Calculated properties

- Ag₂Ti (P4/nmm, no. 129): HSE06 calculated band gap 0.00 eV
- AlCo₃Ge₂ (P6/mmm, no. 191), lattice parameters set to SnCo₃Ge₂ values: HSE03 calculated band gap 0.00 eV
- wurtzite InN, ε_[11̄00] = +1.5%, uniaxial: HSE06 calculated band gap 0.65 eV; vs experiment: unstrained InN (P63mc): band gap = 0.69 eV
- AsGa₂In₂P₂Sb (P2, no. 3): rVV10 calculated band gap 0.00 eV
- Cl₃GeNa (R3c, no. 161): PBEsol calculated band gap 2.94 eV
- wolframite-type InVO4 (P2/c), -1.5% biaxial strain in the (001) plane: r2SCAN calculated band gap 1.97 eV
- Ba2SrWO6 (R-3): HSE06 calculated band gap 4.42 eV
- MoNb₂Zr (P4/mmm, no. 123): HSE06 calculated band gap 0.00 eV
- AlN₂Sc (R3m, no. 160): r2SCAN calculated band gap 3.41 eV
- Ge₂O₈TiZr (Cmm2, no. 35): HSE06 calculated band gap 3.62 eV
- FeNSr (P4/nmm, no. 129): HSE12s calculated band gap 0.00 eV
- Ga₂Ge₃InLa₃Y₃ (C2, no. 5), (001)-plane biaxial strain: +3%, cell clamped out of plane: HSE06 calculated band gap 0.00 eV
- CaCsSb (P4/nmm, no. 129), lattice parameters set to CsSrSb values: PBEsol calculated band gap 1.32 eV
- CN₄Ta₂W₃ (P6̄m2, no. 187): HSE06 calculated band gap 0.00 eV
- C₆N₆O₃ (P6₃/m, no. 176), pressurized to 4 GPa: HSE06+D3(BJ) calculated band gap 3.25 eV
- C₃Ge₅ (Cm, no. 8): HSE06 calculated band gap 0.00 eV
- CuLa (P6₃/mmc, no. 194): r2SCAN calculated band gap 0.00 eV
- Fe₄HfSi₃ (P4/mmm, no. 123): SCAN (remark: doubtful: so small a gap may close between the k-points) calculated band gap 0.05 eV
- Be3RuTi4 (Im-3m): LDA calculated band gap 0.00 eV
- ScI3 (R-3), +3% biaxial strain in the (0001) plane, other dimensions held: rVV10 calculated band gap 1.85 eV
- gamma′-GaSe: HSE06+D3 calculated band gap 1.76 eV; vs experiment: GaSe (layered hexagonal, P-6m2): band gap = 2.12 eV (77 K)
- CsIn₂Rb₃Te₄Tl₂ (Pm, no. 6): LDA calculated band gap 1.08 eV
- Au₉HfNb₂ (P3̄m1, no. 164): HSE06 calculated band gap 0.00 eV
- Al₃MoPtTi (Amm2, no. 38): HSEsol calculated band gap 0.00 eV
- AgCu7 (P4/mmm): HSE12 calculated band gap 0.00 eV
- La₂NaO₆Ta (P2₁/c, no. 14), biaxial ε_∥ = -0.8%, (010) plane: PBEsol calculated band gap 3.99 eV
- C₂N₂Nb₃V (Pmm2, no. 25): r2SCAN calculated band gap 0.00 eV
- AlNbO4 (F-43m), on the lattice of AlVO4: HISS calculated band gap 7.45 eV
- BaCu₂P₂Sr (P3̄m1, no. 164): HSE06 (remark: doubtful) calculated band gap 0.31 eV
- Au₂CuNiSn₂ (Immm, no. 71), ε_[001] = +2.25%, uniaxial: HSE06 calculated band gap 0.00 eV
- Cu2GaAlS3Se (P1), on the lattice of Cu2InAlS3Se: HSE06 calculated band gap 2.11 eV
- NbO₈VY₂ (I4̄m2, no. 119): r2SCAN+rVV10 calculated band gap 3.70 eV